Simulation summary

As measured, HfPo (P63/mmc) has a volume of 23.95 Å³/atom (diffraction). Within PBEsol+SOC, cubic HfPo in Fm-3m, no. 225 is found to have an atomic volume of 26 Å^3/atom.

Experimentally, unstrained TiSrO3 (I4/mcm) has a volume of 11.84 Å³/atom (diffraction). Within rigid-ion Morse (force field), antiferrodistortive TiSrO3 (-3% biaxial strain parallel to (001)) (remark: doubtful) is found to have an atomic volume of 12 Å^3/atom.

Within SevenNet-0 (machine-learned potential), orthorhombic AlV8 in Immm, no. 71 is found to have an atomic volume of 14 Å^3/atom.

rhombohedral CdPbSTe in R3m, no. 160 (under 0.5 GPa) was studied in DFT (r2SCAN), where its atomic volume equals 27 Å^3/atom.